Simulation summary

* ScPt3Al2 (P4/mmm, #123): OFR2 cell volume per atom 15.3 Å³/atom
* NaLiTe (P-62m, #189): MACE-MPA-0 (machine-learned potential) cell volume per atom 24.9 Å³/atom; vs measured: NaLiTe (Pnma): volume 25.07 Å³/atom (diffraction)
* AlB2N3 (Cmc21, #36), ε_biax = +3% in the (001) plane: r2SCAN E_strained − E_unstrained 27.49 meV/atom, mean in-plane normal stress in the tension-positive convention 19.73 GPa
* Cs2KMoBrF5 (I4mm): r2SCAN max. Γ phonon freq. (computed cell) 478.0 1/cm
* CdHgZn2Te4 (P3m1): TASK theoretical min. direct gap 1.183 eV
* YPd2Al (R-3m): r2SCAN room-temperature resistivity 12.5 uOhm cm
* ordered Ge0.5Si1.5C3 (Cm, #8), at 5 gigapascals: PBEsol density of states within about 0.2 eV of the Fermi energy 0.164 states/eV per atom
* KLa2TaS4O2 (P-1, #2): PBEsol (remark: doubtful) direction-averaged hole mass mh (harmonic mean) 1.948 m_e
* CsMgAgS2 (Cmme, #67), ε_biax = +1.5% in the (010) plane: HSE06 cell volume per atom 28.9 Å³/atom
* ordered W0.5Mo0.5S2 (P-6m2, #187), ε = -3% along [11-20], all other strain components zero: BEEF-vdW theoretical min. direct gap 1.576 eV; vs measured: unstrained W0.5Mo0.5S2 (alloy, 2H, P63/mmc): smallest direct gap 1.94 eV (80 K, reflectance spectroscopy)
* ScSbSe3 (P21/m, #11): r2SCAN K0 23 GPa
* Sc2VZn (P4/mmm): PBEsol (remark: not the ground state; doubtful) K0 88 GPa
* ZnGa6SiN8 (P-42m, #111): GFN1-xTB (tight binding) (remark: without LO-TO splitting) highest optical phonon frequency at Γ 650 1/cm
* GdYIr3Ga (R3m, #160): PBEsol cell volume per atom 17.6 Å³/atom
* Hf2Ti2CN (Cmmm): PBEsol room-temperature resistivity 26.4 uOhm cm
* Ti6InSn (Pm-3, #200): r2SCAN (remark: without LO-TO splitting) highest optical phonon frequency at Γ 328 1/cm